Simulation summary

We ran GGA-PBE on La3Os2O10 in C2/m and found that its volume per atom is 13.4 Å^3/atom. Experiment gives it a volume of 13.17 Å³/atom (diffraction).